First-principles data

In3Ga2AlN6 (P3m1) by PBEsol => unit-cell parameter a 3.338 Å, cell length c 16.45 Å, calculated density 6.222 g/cm³, average nearest-neighbor distance 1.991 Å
Ti6GaAs (P-6m2), +1% biaxial strain in the (0001) plane by PBEsol => unit-cell parameter a 5.663 Å, cell length c 4.527 Å, calculated density 5.703 g/cm³, average nearest-neighbor distance 2.775 Å, shortest Ga–neighbor distance in the first coordination shell 2.782 Å, maximum first-shell bond length around gallium 2.832 Å
RbGaCuAs2 (P-4m2), at 2 GPa by LDA => unit-cell parameter a 3.811 Å, cell length c 8.278 Å, calculated density 5.090 g/cm³, average nearest-neighbor distance 2.609 Å, shortest Rb–neighbor distance in the first coordination shell 3.212 Å, maximum first-shell bond length around rubidium 3.212 Å
MnPdGe (P-62m), spins ferromagnetic by PBE => unit-cell parameter a 6.743 Å, cell length c 3.474 Å, calculated density 8.521 g/cm³, average nearest-neighbor distance 2.555 Å [experiment: MnPdGe (P-62m): a = 6.639, c = 3.577 Å (diffraction)]